Calculated properties

Ca3GeO5 (P-43m); DFT (r2SCAN); density ρ 3.511 g/cm3; average nearest-neighbour interatomic distance 2.041 Å; a-axis lattice constant 5.053 Å; avg. NN distance at the Ca site (6 neighbors) 2.425 Å [measured: Ca3GeO5 (triclinic, P-1): density 3.55 g/cm³]
Ba2O2Te (C2/m); DFT (r2SCAN); density ρ 5.500 g/cm3; average nearest-neighbour interatomic distance 2.347 Å; a-axis lattice constant 8.150 Å; lattice parameter b 4.284 Å; lattice constant c 8.176 Å; ∠(a, c) of the conventional cell 113.3 °
VIr5 (P4/mmm); DFT (r2SCAN); density ρ 19.99 g/cm3; average nearest-neighbour interatomic distance 2.678 Å; a-axis lattice constant 2.710 Å; lattice constant c 11.45 Å; avg. NN distance at the Ir site (12 neighbors) 2.713 Å
Cs2SrPbCl6 (Fm-3m); hybrid DFT (HSE06); density ρ 3.457 g/cm3; average nearest-neighbour interatomic distance 3.086 Å; a-axis lattice constant 11.41 Å; avg. NN distance at the Pb site (6 neighbors) 2.857 Å
Ga5PBi3Sb (R3m); DFT (r2SCAN); density ρ 6.483 g/cm3; average nearest-neighbour interatomic distance 2.605 Å; a-axis lattice constant 4.338 Å; lattice constant c 53.19 Å; avg. NN distance at the Bi site (4 neighbors) 2.705 Å
In4S4TeSe (Imm2); DFT (r2SCAN); density ρ 4.154 g/cm3; average nearest-neighbour interatomic distance 2.511 Å; a-axis lattice constant 7.428 Å; lattice parameter b 7.601 Å; lattice constant c 11.24 Å; average distance d_avg from Te to the 2 nearest atoms 2.729 Å
Li3PTe4 (I-43m); DFT (r2SCAN); density ρ 4.355 g/cm3; average nearest-neighbour interatomic distance 2.700 Å; a-axis lattice constant 7.541 Å; avg. NN distance at the Li site (4 neighbors) 3.092 Å
H2AsPZrO6 (P3m1); HSE06+D3; density ρ 3.330 g/cm3; average nearest-neighbour interatomic distance 1.578 Å; a-axis lattice constant 5.559 Å; average distance d_avg from P to the 4 nearest atoms 1.487 Å; average distance d_avg from As to the 4 nearest atoms 1.623 Å
Ca2Co3Cu (R-3m); DFT (r2SCAN); density ρ 5.534 g/cm3; average nearest-neighbour interatomic distance 2.671 Å; a-axis lattice constant 4.991 Å; lattice constant c 13.38 Å; avg. NN distance at the Cu site (12 neighbors) 2.799 Å
Cd4SeTe3 (Cmmm); DFT (r2SCAN); density ρ 7.044 g/cm3; average nearest-neighbour interatomic distance 2.962 Å; a-axis lattice constant 8.497 Å; lattice parameter b 11.99 Å; lattice constant c 4.217 Å; avg. NN distance at the Cd site (6 neighbors) 2.995 Å
beta-HgS (F-43m), +0.5% [001] uniaxial strain; DFT (r2SCAN); density ρ 7.412 g/cm3; average nearest-neighbour interatomic distance 2.568 Å; minimum first-shell distance around Hg 2.568 Å; longest Hg bond length in the first coordination shell 2.568 Å; mean lateral strain ε_lat -0.222 % [measured: unstrained HgS (metacinnabar, F-43m): density 7.712 g/cm³ (X-ray)]
BaMgPt2Zn (I-4m2); DFT (r2SCAN); density ρ 9.473 g/cm3; average nearest-neighbour interatomic distance 2.787 Å; a-axis lattice constant 4.316 Å; lattice constant c 11.61 Å; avg. NN distance at the Zn site (4 neighbors) 2.648 Å
NaTaF6 (P42/mcm); DFT (r2SCAN); density ρ 4.826 g/cm3; average nearest-neighbour interatomic distance 1.957 Å; a-axis lattice constant 4.892 Å; lattice constant c 9.143 Å; avg. NN distance at the Na site (4 neighbors) 2.298 Å
Cs5K3S2Se2 (Cm); DFT (r2SCAN); density ρ 3.186 g/cm3; average nearest-neighbour interatomic distance 3.409 Å; a-axis lattice constant 18.88 Å; lattice parameter b 5.709 Å; lattice constant c 9.858 Å; ∠(a, c) of the conventional cell 99.97 °
Mn2GaC (C2/m); DFT (r2SCAN); density ρ 6.998 g/cm3; average nearest-neighbour interatomic distance 2.155 Å; a-axis lattice constant 4.977 Å; lattice parameter b 2.874 Å; lattice constant c 6.571 Å; ∠(a, c) of the conventional cell 104.7 ° [measured: Mn2GaC (P63/mmc): density 6.96 g/cm³ (theoretical density from lattice parameters)]
Cd4Cu4S7Se (P3m1); DFT (r2SCAN); density ρ 4.901 g/cm3; average nearest-neighbour interatomic distance 2.353 Å; a-axis lattice constant 3.877 Å; lattice constant c 26.22 Å; avg. NN distance at the Cu site (4 neighbors) 2.305 Å
NaRbBi2O4 (C2); DFT (r2SCAN); density ρ 6.060 g/cm3; average nearest-neighbour interatomic distance 2.201 Å; a-axis lattice constant 7.676 Å; lattice parameter b 9.044 Å; lattice constant c 5.858 Å; ∠(a, c) of the conventional cell 127.3 °
In3GaTe10 (Cm); r²SCAN+D3(BJ); density ρ 5.816 g/cm3; average nearest-neighbour interatomic distance 2.767 Å; a-axis lattice constant 16.57 Å; lattice parameter b 4.279 Å; lattice constant c 13.61 Å; ∠(a, c) of the conventional cell 90.71 °
cubic perovskite CsCaBr3 (Pm-3m), +1% uniaxial strain along [001]; DFT (r2SCAN); density ρ 3.651 g/cm3; average nearest-neighbour interatomic distance 3.095 Å; minimum first-shell distance around Ca 2.852 Å; longest Ca bond length in the first coordination shell 2.885 Å; mean lateral strain ε_lat -0.149 % [measured: CsCaBr3 (Pm-3m): density 3.72 g/cm³ (Eu2+-doped)]
BaGa3Sn (I4mm); DFT (r2SCAN); density ρ 6.202 g/cm3; average nearest-neighbour interatomic distance 2.854 Å; a-axis lattice constant 4.834 Å; lattice constant c 10.66 Å; avg. NN distance at the Sn site (5 neighbors) 2.810 Å
NaLa2TaS5O (P1); DFT (r2SCAN); density ρ 4.869 g/cm3; average nearest-neighbour interatomic distance 2.358 Å; a-axis lattice constant 6.272 Å; lattice parameter b 6.697 Å; lattice constant c 6.799 Å; average O nearest-neighbor distance 1.933 Å
Au3Ni2In (P-6m2); DFT (PBEsol); density ρ 14.70 g/cm3; average nearest-neighbour interatomic distance 2.670 Å; a-axis lattice constant 2.881 Å; lattice constant c 12.94 Å; avg. NN distance at the Ni site (12 neighbors) 2.756 Å
Ag2RaSiS4 (I-42m); DFT (r2SCAN); density ρ 5.215 g/cm3; average nearest-neighbour interatomic distance 2.398 Å; a-axis lattice constant 6.774 Å; lattice constant c 8.299 Å; avg. NN distance at the Ag site (4 neighbors) 2.624 Å
Co4AlIn2Ge (Pmmm); DFT (r2SCAN); density ρ 8.739 g/cm3; average nearest-neighbour interatomic distance 2.539 Å; a-axis lattice constant 3.012 Å; lattice parameter b 4.220 Å; lattice constant c 8.448 Å; average distance d_avg from Al to the 14 nearest atoms 2.790 Å
ZnGaAl (F-43m); DFT (r2SCAN); density ρ 5.118 g/cm3; average nearest-neighbour interatomic distance 2.575 Å; a-axis lattice constant 5.947 Å; avg. NN distance at the Zn site (8 neighbors) 2.575 Å
Pb2SrS3 (Immm); hybrid DFT (HSE06); density ρ 6.146 g/cm3; average nearest-neighbour interatomic distance 2.993 Å; a-axis lattice constant 4.240 Å; lattice parameter b 5.986 Å; lattice constant c 12.74 Å; avg. NN distance at the Pb site (6 neighbors) 2.999 Å
MgScIrSi (F-43m); DFT (r2SCAN); density ρ 7.831 g/cm3; average nearest-neighbour interatomic distance 2.712 Å; a-axis lattice constant 6.263 Å; avg. NN distance at the Si site (8 neighbors) 2.712 Å
HfSH2 (R3m); hybrid DFT (HSE06); density ρ 8.081 g/cm3; average nearest-neighbour interatomic distance 2.121 Å; a-axis lattice constant 3.417 Å; lattice constant c 12.96 Å; avg. NN distance at the S site (14 neighbors) 2.755 Å
YCuGe (P63mc); DFT (PBEsol); density ρ 6.800 g/cm3; average nearest-neighbour interatomic distance 2.603 Å; a-axis lattice constant 4.201 Å; lattice constant c 7.191 Å; avg. NN distance at the Cu site (3 neighbors) 2.451 Å [measured: a = 4.222, c = 7.331 Å (polycrystal, powder X-ray diffraction)]
Y3O4I (P4/mmm); DFT (r2SCAN); density ρ 5.267 g/cm3; average nearest-neighbour interatomic distance 2.380 Å; a-axis lattice constant 3.942 Å; lattice constant c 9.285 Å; d_avg (Y site to first-shell neighbours) 2.282 Å
Rb2ICl (Amm2); hybrid DFT (HSE06); density ρ 3.134 g/cm3; average nearest-neighbour interatomic distance 3.418 Å; a-axis lattice constant 8.540 Å; lattice parameter b 14.56 Å; lattice constant c 8.519 Å; average distance d_avg from I to the 6 nearest atoms 3.645 Å
NiAuSn2 (P-3m1); DFT (r2SCAN); density ρ 10.48 g/cm3; average nearest-neighbour interatomic distance 2.635 Å; average distance d_avg from Au to the 8 nearest atoms 2.787 Å; average distance d_avg from Ni to the 8 nearest atoms 2.635 Å